Calculated properties

Task: estimate the SevenNet-l3i5 (machine-learned potential) result for In2B2AlP5 (Cm).
Answer: bulk modulus 86 GPa

Q: What does GFN1-xTB (tight binding) give for Sn5Ge6Si3 (R3m)?
A: The bulk modulus is 63 GPa.

Q: What does MACE-MPA-0+D3(BJ) (machine-learned potential) give for ordered AlP0.875As0.125 (Cm, no. 8)?
A: The bulk modulus is 102 GPa.

Task: estimate the PW91+U result for ordered Ge0.5Si0.5O2 (Cmmm, no. 65).
Answer: bulk modulus 240 GPa

Task: estimate the PBE+D3(BJ) result for As2SeTe2 (R3m, no. 160).
Answer: bulk modulus 51 GPa

Q: What does PET-OMAD-S (machine-learned potential) give for NbW3Si4 (Pmm2)?
A: The bulk modulus is 195 GPa.

Task: estimate the Stillinger-Weber (force field) result for ordered HgS0.25Se0.25Te0.5 (P3m1, no. 156).
Answer: bulk modulus 49 GPa

Task: estimate the GFN1-xTB (tight binding) result for ordered GaP0.25As0.5Sb0.25 (Pmm2, no. 25).
Answer: bulk modulus 59 GPa

Q: What does MACE-MPA-0 (machine-learned potential) give for Sn2Pb3Ge5 (I-4m2, no. 119)?
A: The bulk modulus is 35 GPa.

Task: estimate the PET-OMat-S (machine-learned potential) result for Na3BiO4 (I-42m, no. 121).
Answer: bulk modulus 40 GPa

Q: What does PET-OMat-S (machine-learned potential) give for NbHg6 (Fm-3m, no. 225)?
A: The bulk modulus is 52 GPa.

Q: What does PET-OMat-S (machine-learned potential) give for MnFeNi2 (Cmmm, no. 65)?
A: The bulk modulus is 96 GPa.

Q: What does PBE give for In2NP (P-4m2, no. 115)?
A: The bulk modulus is 82 GPa.

Q: What does MACE-MPA-0 (machine-learned potential) give for NaInFe4O8 (F-43m) (remark: not the ground state)?
A: The bulk modulus is 126 GPa.

Q: What does MEAM (force field) give for PdNi3 (Cmmm, no. 65)?
A: The bulk modulus is 187 GPa.

Q: What does PET-OMat-S (machine-learned potential) give for Mg5HgSTe5 (Cm)?
A: The bulk modulus is 36 GPa.

Task: estimate the SevenNet-l3i5 (machine-learned potential) result for PbCd2Se3 (Imm2, no. 44).
Answer: bulk modulus 39 GPa

Q: What does PET-MAD-S 1.6 (machine-learned potential) give for Pb2SnMg2S5 (R3m, no. 160)?
A: The bulk modulus is 62 GPa.

Q: What does r²SCAN give for YB6 (Pm-3m)?
A: The bulk modulus is 179 GPa.
When it is measured, the bulk modulus is 165.9 GPa (cubic CaB6-type, 300 K, synchrotron X-ray diffraction in diamond anvil cell).

Q: What does MACE-MPA-0 (machine-learned potential) give for Ga2AlPAs2 (Pm)?
A: The bulk modulus is 77 GPa.

Q: What does PBE+D3(BJ) give for NiO2 (Fd-3m, no. 227)?
A: The bulk modulus is 104 GPa.

Q: What does PBE give for CaAl2 (P6/mmm, no. 191) (initial space group P6/mmm)?
A: The bulk modulus is 46 GPa.
When CaAl2 (Fd-3m) is measured, the bulk modulus is 47 GPa.

Q: What does PBEsol give for delta-TiN?
A: The bulk modulus is 302 GPa.
In experiments on TiN (Fm-3m), the bulk modulus is 325 GPa (cubic).

Task: estimate the MACE-MPA-0+D3(BJ) (machine-learned potential) result for MgCd2SeTe2 (Cm, no. 8).
Answer: bulk modulus 42 GPa

Task: estimate the PBEsol result for Hg2ZnTe3 (P3m1, no. 156).
Answer: bulk modulus 44 GPa

Task: estimate the PET-MAD-S 1.6 (machine-learned potential) result for WO3 (P4/nmm, no. 129).
Answer: bulk modulus 147 GPa
Measurements on WO3 (P21/c) find a bulk modulus of 27 GPa.

Q: What does GFN1-xTB (tight binding) give for SnSi5 (Imm2, no. 44)?
A: The bulk modulus is 84 GPa.

Task: estimate the GFN1-xTB (tight binding) result for ordered Ge0.25Si0.75 (P3m1, no. 156).
Answer: bulk modulus 81 GPa

Q: What does PBE give for rock-salt CrN (remark: not the ground state)?
A: The bulk modulus is 198 GPa.
In experiments on it, the bulk modulus is 257 GPa (powder, 300 K, synchrotron X-ray diffraction in a large-volume press).

Task: estimate the PET-MAD-S 1.6+D3(BJ) (machine-learned potential) result for Cd6S3Se2Te (Cm).
Answer: bulk modulus 53 GPa

Q: What does PBE give for PbSi5N8 (R-3m) (on the lattice of GeSi5N8)?
A: The bulk modulus is 361 GPa.

Task: estimate the SevenNet-l3i5+D3(BJ) (machine-learned potential) result for ordered H2Mg0.5Zn0.5O2 (C2/m, no. 12).
Answer: bulk modulus 60 GPa